With GGA-PBE, we obtain for β-FeB (nonmagnetic calculation) a mean atomic volume of 8 Å^3/atom. As measured, FeB (Pnma) has a volume of 8.23 Å³/atom (300 K, diffraction). Calculations on tetragonal perovskite BaTiO3 (-1.2% uniaxial strain parallel to [110]) with GGA-PBEsol (remark: without LO-TO splitting) yield a highest-frequency Γ mode without LO–TO splitting of 533 cm-1. Experiment gives unstrained BaTiO3 (tetragonal perovskite, P4mm) a highest zone-centre phonon of 520 cm⁻¹ (powder, 300 K, Raman spectroscopy). Calculations on a 2D sheet of copper chloride CuCl2 (biaxially strained in plane by +2%) with GGA-PBEsol (remark: doubtful) yield an E(ε) − E(0) of 3.445 meV/atom and a mean normal membrane stress (tension positive) of 0.716 N/m. Calculations on wurtzite AlAs [P6_3mc, #186] (applied [0001]–[11-20] shear of +4.5%) with LDA yield a lowest optical-branch frequency at the BZ center (negative for an imaginary mode) of 67.52 cm-1 and a direction-averaged optical dielectric constant of 9.533. When unstrained AlAs (zincblende, F-43m) is measured, the electronic permittivity is 8.16. Calculations on the gallium arsenide GaAs (-3% uniaxial strain parallel to [111]) with GFN1-xTB (tight binding) yield an E(ε) − E(0) of 5.864 meV/atom and a uniaxial stress (tension positive) of -2.711 GPa. Calculations on cubic HfO2 [Fm-3m, #225] with SCAN yield a mean atomic volume of 11 Å^3/atom. Experiment gives it a volume of 11.15 Å³/atom (diffraction). Calculations on the Ta-Mo compound TaMo3 [Pm-3n, #223] with MACE-MPA-0 (machine-learned potential) yield a ΔEf of 0.1 eV per atom. With MACE-MPA-0 (machine-learned potential), we obtain for L12 MnNi3 [Pm-3m, #221] a mean atomic volume of 11 Å^3/atom. Experimentally, it has a volume of 11.60 Å³/atom (diffraction). Calculations on SrZrO2Te [P4/mmm, #123] with MACE-MPA-0 (machine-learned potential) (remark: without LO-TO splitting) yield a highest-frequency Γ mode without LO–TO splitting of 285 cm-1. Calculations on the niobium arsenide NbAs [I4_1md, #109] (-1.5% uniaxial strain parallel to [100]) with GGA-PBE yield a mean atomic volume of 18 Å^3/atom. Experimentally, unstrained NbAs (I41md) has a volume of 17.39 Å³/atom (diffraction). With GGA-PBE, we obtain for Li2GaBC2 [P-6m2, #187] a calculated bandgap energy of 0.0 eV. Calculations on Mg2Ge2N3Cl3 [R3] (+1.2% biaxial strain in the (10-10) plane) with GGA-PBEsol yield an electron effective mass m* of 0.37 m_0.